Calculated properties

GeC (P6̄m2, #187) was studied in PET-OMat-S (machine-learned potential), where its volume equals 11 Å^3/atom.
ZnMnSeTe (Pm) was studied in DFT-PBEsol, where its density of states within about 0.4 eV of the Fermi energy equals 0.444 states/eV per atom and its max. atomic spin moment ms equals 3.949 μ_B.
Within DFT-PBE, alpha-Sc (under 3 GPa pressure) is found to have a lowest optical phonon frequency at Γ (imaginary shown as negative) of 137.7 cm⁻¹.
Within MACE-MPA-0 (machine-learned potential), Sc₃BiO₆ (R3, #146) is found to have a bulk modulus K of 146 GPa.
In experiments on unstrained ZrN (Fm-3m), the volume is 11.99 Å³/atom (diffraction). ZrN (P63/mmc) (-3% uniaxial strain along [1-100]) was studied in SevenNet-l3i5 (machine-learned potential), where its volume equals 12 Å^3/atom.
CaIn₂ZrO₆ (R32, #155) was studied in DFT-PBE, where its direction-averaged hole mass mh (harmonic mean) equals 1.593 m₀.
Within DFT-PBE, ordered W₀.₅Mo₀.₅O₃ (P4/nmm, #129) (-1% (001) biaxial strain) is found to have a volume of 14 Å^3/atom.
DyCrB4 (Pbam) was studied in DFT-PBE, where its E_f equals -0.7 eV per atom.
Ruddlesden-Popper Sr₂MoO₄ was studied in DFT-PBEsol, where its volume equals 14 Å^3/atom.
Within DFT-PBE, ordered Na₀.₅Li₀.₅SbF₆ (R3̄m, #166) (+1.6% (101̄0) biaxial strain) (remark: doubtful) is found to have a direction-averaged hole mass mh (harmonic mean) of 4.616 m₀.
Within DFT-PBE, CuSe (P4₂/mmc, #131) is found to have a calculated Eg of 0.0 eV.
BAlAsBi (R3m) was studied in MS2, where its conduction-band effective mass equals 0.07 m₀.